Calculated properties

compound & space group & case & theory & remark & result & lab value \\
\hline
perovskite KZnF3 & - & - & revTPSS & - & a 4.085 angstrom & a = 4.05 Å \\
InSb2S4Cl & C2/m & - & DFT-PBEsol & - & average volume per atom 23.8 Å3/atom & volume = 24.32 Å³/atom (293 K, diffraction) \\
CoCr2O4 spinel & - & - & PBE+D3 & D3 may have made this false & average volume per atom 10.2 Å3/atom & volume = 10.34 Å³/atom (diffraction) \\
cubic uranium oxide UO2 & Fm-3m, No. 225 & - & PET-OMATPES (a learned potential that was trained on r²SCAN), at its own relaxed structure and not DFT's & - & average volume per atom 13.5 Å3/atom & volume = 13.63 Å³/atom (diffraction) \\
tetragonal KAg2SbS4 & I-42m, No. 121 & - & HSE06+D3 & - & enthalpy of formation -0.47 eV/atom & - \\
B4C & Cm & - & HSE06+D3 & - & a 8.679 angstrom; b 5.548 angstrom; c-axis lattice parameter 4.999 angstrom; unit-cell angle β 118.75 degrees & - \\
cubic perovskite CsPbCl3 & - & - & r²SCANh & - & aggregate shear modulus 10.5 GPa; E (polycrystalline average) 27.6 GPa; Poisson's ratio (polycrystalline average) 0.313; elastic constant C11 57.2 GPa; elastic constant C12 8.4 GPa; elastic constant C13 8.4 GPa & shear modulus = 5.67 GPa (cubic perovskite, 323 K, Hill average of single-crystal constants, pulse ultrasonic elastic constants), Poisson's ratio = 0.373 (cubic perovskite, single crystal, 323 K, isotropic Hill average from single-crystal elastic constants, ultrasonic pulse) \\
orthorhombic gadolinium scandium sulfide GdScS3 & Pnma, No. 62 & - & LAK & - & enthalpy of formation -2.25 eV/atom & - \\
vacancy-ordered double perovskite Rb2TeBr6 & - & r2SCAN+rVV10 optimized structure & CAM-B3LYP & - & computed direct band gap 5.18 eV & - \\
hexagonal Ti5Si3 & - & - & B3LYP & - & elastic constant C33 278 GPa; elastic constant C44 96.6 GPa; elastic constant C66 83.2 GPa & C33 = 268 GPa (hexagonal Ti5Si3, 298 K), C44 = 93 GPa (hexagonal Ti5Si3, 298 K), C66 = 89.3 GPa (single crystal, rectangular parallelepiped resonance) \\
NaBrO3 & P213 & - & B3LYP & - & compression modulus 27 GPa & bulk modulus = 29.96 GPa (cubic, single crystal, 298 K, Hill average of single-crystal constants, adiabatic, ultrasonic pulse) \\
NiO & Fm-3m & - & RPBE & - & average volume per atom 9.5 Å3/atom & volume = 9.12 Å³/atom (diffraction) \\